Li3AuO (space group Pm-3m) by DFT-PBEsol -> Poisson's ratio from the Hill-averaged bulk and shear moduli 0.236, speed of sound (longitudinal, polycrystalline) 4.016 km/s, isotropic aggregate V_S 2.361 km/s, Debye characteristic temperature from elastic data 341.2 K
B3 ZnO by r2SCAN+rVV10 -> Poisson's ratio from the Hill-averaged bulk and shear moduli 0.383, speed of sound (longitudinal, polycrystalline) 5.976 km/s, isotropic aggregate V_S 2.604 km/s, Debye characteristic temperature from elastic data 385.8 K; vs lab value: ZnO (P63mc): longitudinal speed of sound 6.4 km/s (300 K), transverse speed of sound 2.84 km/s (Voigt-Reuss-Hill average of measured elastic constants), Debye temperature 416 K; ZnO (hexagonal, P63mc): Poisson's ratio 0.358 (293 K, polycrystal average from single-crystal data)
PbTiO3 (space group Pm-3m), at 5 GPa by revTPSS -> Poisson's ratio from the Hill-averaged bulk and shear moduli 0.277, speed of sound (longitudinal, polycrystalline) 6.532 km/s, isotropic aggregate V_S 3.626 km/s, Debye characteristic temperature from elastic data 526.5 K; vs lab value: PbTiO3 (phase not stated) at ambient pressure: Poisson's ratio 0.2 (approximate, ceramic with PbTiO3 main phase); PbTiO3 (P4mm) at ambient pressure: Debye temperature 337 K (polycrystal, calorimetric, specific heat)
MgTaO3 (space group Pm-3m) by DFT-PBEsol -> Poisson's ratio from the Hill-averaged bulk and shear moduli 0.398
NbO (space group Pm-3m, No. 221) by DFT-PBE -> Poisson's ratio from the Hill-averaged bulk and shear moduli 0.244, speed of sound (longitudinal, polycrystalline) 7.889 km/s, isotropic aggregate V_S 4.592 km/s, Debye characteristic temperature from elastic data 651.0 K; vs lab value: Debye temperature 657 K (ordered defect NaCl, calorimetric, extrapolated to 0 K)
ordered Sn₀.₁₂₅Si₀.₈₇₅ (space group P-43m, No. 215) by DFT (r2SCAN) -> Poisson's ratio from the Hill-averaged bulk and shear moduli 0.219, empirical-model Hv 9.087 GPa, speed of sound (longitudinal, polycrystalline) 7.448 km/s, isotropic aggregate V_S 4.466 km/s, Debye characteristic temperature from elastic data 527.5 K
cubic perovskite TlCaF₃, in the CsCaF₃ lattice by DFT (r2SCAN) -> Poisson's ratio from the Hill-averaged bulk and shear moduli 0.276, speed of sound (longitudinal, polycrystalline) 3.789 km/s, isotropic aggregate V_S 2.108 km/s, Debye characteristic temperature from elastic data 264.0 K
rock-salt ScN (space group Fm-3m, No. 225) by DFT (r2SCAN) -> Poisson's ratio from the Hill-averaged bulk and shear moduli 0.187, speed of sound (longitudinal, polycrystalline) 10.12 km/s, isotropic aggregate V_S 6.281 km/s, Debye characteristic temperature from elastic data 914.2 K; vs lab value: Debye temperature 721 K
half-Heusler ScPdSb (space group F-43m, No. 216) by rev-vdW-DF2 -> Poisson's ratio from the Hill-averaged bulk and shear moduli 0.306, speed of sound (longitudinal, polycrystalline) 4.845 km/s, isotropic aggregate V_S 2.562 km/s, Debye characteristic temperature from elastic data 308.0 K
KCdCl3 (space group Pm-3m) by PW91 -> Poisson's ratio from the Hill-averaged bulk and shear moduli 0.322, speed of sound (longitudinal, polycrystalline) 4.022 km/s, isotropic aggregate V_S 2.063 km/s, Debye characteristic temperature from elastic data 223.9 K
TiSiO₄ (space group F-43m, No. 216) by PBE+U -> Poisson's ratio from the Hill-averaged bulk and shear moduli 0.393, speed of sound (longitudinal, polycrystalline) 8.756 km/s, isotropic aggregate V_S 3.675 km/s, Debye characteristic temperature from elastic data 445.8 K
RbGeBr₃ (space group Pm-3m, No. 221), in the RbSnBr₃ lattice by DFT (LDA) -> Poisson's ratio from the Hill-averaged bulk and shear moduli 0.200, speed of sound (longitudinal, polycrystalline) 2.626 km/s, isotropic aggregate V_S 1.608 km/s, Debye characteristic temperature from elastic data 158.5 K
diamond-cubic Ge (space group Fd-3m) by DFT (LDA) -> Poisson's ratio from the Hill-averaged bulk and shear moduli 0.215, empirical-model Hv 7.622 GPa, speed of sound (longitudinal, polycrystalline) 5.064 km/s, isotropic aggregate V_S 3.052 km/s, Debye characteristic temperature from elastic data 357.2 K; vs lab value: Poisson's ratio 0.28, Knoop hardness 7.65 GPa, longitudinal speed of sound 5.41 km/s, transverse speed of sound 3.1 km/s (293 K), Debye temperature 362 K
RbAgF₃ (space group Pm-3m, No. 221) by DFT (r2SCAN) -> Poisson's ratio from the Hill-averaged bulk and shear moduli 0.362, speed of sound (longitudinal, polycrystalline) 4.374 km/s, isotropic aggregate V_S 2.035 km/s, Debye characteristic temperature from elastic data 268.2 K
double perovskite Cs₂NaYCl₆ by vdW-DF2 -> Poisson's ratio from the Hill-averaged bulk and shear moduli 0.271, speed of sound (longitudinal, polycrystalline) 3.672 km/s, isotropic aggregate V_S 2.058 km/s, Debye characteristic temperature from elastic data 214.2 K
HfO2 (space group Pa-3) by DFT (r2SCAN) -> Poisson's ratio from the Hill-averaged bulk and shear moduli 0.308, speed of sound (longitudinal, polycrystalline) 6.317 km/s, isotropic aggregate V_S 3.326 km/s, Debye characteristic temperature from elastic data 491.3 K; vs lab value: HfO2 (P21/c): Debye temperature 484 K (polycrystal, from elastic constants, from sonic-resonance elastic moduli); HfO2 (phase not stated): Poisson's ratio 0.25 (bulk value)
cubic Laves phase LaAl2 (space group Fd-3m) by DFT (r2SCAN) -> Poisson's ratio from the Hill-averaged bulk and shear moduli 0.217, speed of sound (longitudinal, polycrystalline) 5.345 km/s, isotropic aggregate V_S 3.214 km/s, Debye characteristic temperature from elastic data 375.5 K; vs lab value: Debye temperature 352 K (calorimetric, low-temperature heat capacity)
rock-salt CdSe by DFT-PBE -> Poisson's ratio from the Hill-averaged bulk and shear moduli 0.307, speed of sound (longitudinal, polycrystalline) 3.792 km/s, isotropic aggregate V_S 2.001 km/s, Debye characteristic temperature from elastic data 231.8 K; vs lab value: CdSe (P63mc): Poisson's ratio 0.37, longitudinal speed of sound 3.57 km/s (single crystal, low temperature, resonant Brillouin scattering), transverse speed of sound 1.54 km/s (300 K), Debye temperature 180 K
ThIr₂ (space group Fd-3m, No. 227) by DFT-PBEsol -> Poisson's ratio from the Hill-averaged bulk and shear moduli 0.330, speed of sound (longitudinal, polycrystalline) 4.286 km/s, isotropic aggregate V_S 2.159 km/s, Debye characteristic temperature from elastic data 272.9 K; vs lab value: Debye temperature 230 K (calorimetric, T³ term of the low-temperature heat capacity)
cubic SrMoO₃ (space group Pm-3m, No. 221) by DFT-PBE -> Poisson's ratio from the Hill-averaged bulk and shear moduli 0.312, speed of sound (longitudinal, polycrystalline) 6.928 km/s, isotropic aggregate V_S 3.618 km/s, Debye characteristic temperature from elastic data 515.6 K; vs lab value: Debye temperature 510 K (polycrystal, 89% dense, from elastic constants, ultrasonic pulse-echo sound speeds)
Sc₂Ti₂O₇ (space group Fd-3m, No. 227) by DFT-PBEsol -> Poisson's ratio from the Hill-averaged bulk and shear moduli 0.288, speed of sound (longitudinal, polycrystalline) 8.961 km/s, isotropic aggregate V_S 4.886 km/s, Debye characteristic temperature from elastic data 738.7 K
Ir₃Pt (space group Pm-3m, No. 221) by DFT-PBEsol -> Poisson's ratio from the Hill-averaged bulk and shear moduli 0.275, speed of sound (longitudinal, polycrystalline) 5.244 km/s, isotropic aggregate V_S 2.924 km/s, Debye characteristic temperature from elastic data 399.4 K
Ba₂LaNbO₆ (space group Fm-3m, No. 225) by DFT-PBE -> Poisson's ratio from the Hill-averaged bulk and shear moduli 0.339, speed of sound (longitudinal, polycrystalline) 5.512 km/s, isotropic aggregate V_S 2.718 km/s, Debye characteristic temperature from elastic data 355.1 K
cubic perovskite PbSnO₃ by DFT-PBEsol -> Poisson's ratio from the Hill-averaged bulk and shear moduli 0.275, speed of sound (longitudinal, polycrystalline) 5.505 km/s, isotropic aggregate V_S 3.068 km/s, Debye characteristic temperature from elastic data 426.8 K
rock-salt MgS (space group Fm-3m, No. 225) by DFT-PBEsol -> Poisson's ratio from the Hill-averaged bulk and shear moduli 0.216, speed of sound (longitudinal, polycrystalline) 7.530 km/s, isotropic aggregate V_S 4.531 km/s, Debye characteristic temperature from elastic data 576.0 K
zinc-blende GaN (space group F-43m, No. 216) by DFT-PBEsol -> Poisson's ratio from the Hill-averaged bulk and shear moduli 0.264, empirical-model Hv 15.96 GPa, speed of sound (longitudinal, polycrystalline) 7.339 km/s, isotropic aggregate V_S 4.159 km/s, Debye characteristic temperature from elastic data 612.1 K; vs lab value: Knoop hardness 1830 kgf/mm² (zincblende); GaN (P63mc): Poisson's ratio 0.255 (isotropic average of measured elastic constants), transverse speed of sound 4.444 km/s (single crystal, average of measured single-crystal elastic constants), Debye temperature 600 K (298 K); GaN (wurtzite, P63mc): longitudinal speed of sound 8 km/s
K₂PdF₆ (space group Fm-3m, No. 225) by DFT-PBEsol -> Poisson's ratio from the Hill-averaged bulk and shear moduli 0.290, speed of sound (longitudinal, polycrystalline) 3.052 km/s, isotropic aggregate V_S 1.661 km/s, Debye characteristic temperature from elastic data 221.0 K
rock-salt YSb (space group Fm-3m, No. 225) by r2SCAN+SOC -> Poisson's ratio from the Hill-averaged bulk and shear moduli 0.241, speed of sound (longitudinal, polycrystalline) 4.476 km/s, isotropic aggregate V_S 2.616 km/s, Debye characteristic temperature from elastic data 278.1 K
MgCu2-type SrAl₂ by DFT-PBEsol -> Poisson's ratio from the Hill-averaged bulk and shear moduli 0.193, speed of sound (longitudinal, polycrystalline) 5.544 km/s, isotropic aggregate V_S 3.419 km/s, Debye characteristic temperature from elastic data 394.8 K
AgPO₃ (space group Fd-3m, No. 227) by DFT-PBEsol -> Poisson's ratio from the Hill-averaged bulk and shear moduli 0.324, speed of sound (longitudinal, polycrystalline) 7.320 km/s, isotropic aggregate V_S 3.739 km/s, Debye characteristic temperature from elastic data 585.5 K
cubic BaZrO₃ (space group Pm-3m, No. 221), initial space group Amm2 by rigid-ion Morse (force field) -> Poisson's ratio from the Hill-averaged bulk and shear moduli 0.258, speed of sound (longitudinal, polycrystalline) 7.170 km/s, isotropic aggregate V_S 4.096 km/s, Debye characteristic temperature from elastic data 552.2 K; vs lab value: Poisson's ratio 0.31, Debye temperature 544 K (from elastic constants, ultrasonic pulse echo)
GaAs by DFT (r2SCAN) -> Poisson's ratio from the Hill-averaged bulk and shear moduli 0.238, empirical-model Hv 6.967 GPa, speed of sound (longitudinal, polycrystalline) 5.039 km/s, isotropic aggregate V_S 2.955 km/s, Debye characteristic temperature from elastic data 344.3 K; vs lab value: Poisson's ratio 0.24, microindentation hardness 7.21 GPa, longitudinal speed of sound 5.24 km/s, transverse speed of sound 3.35 km/s (300 K), Debye temperature 345 K (cubic, 300 K)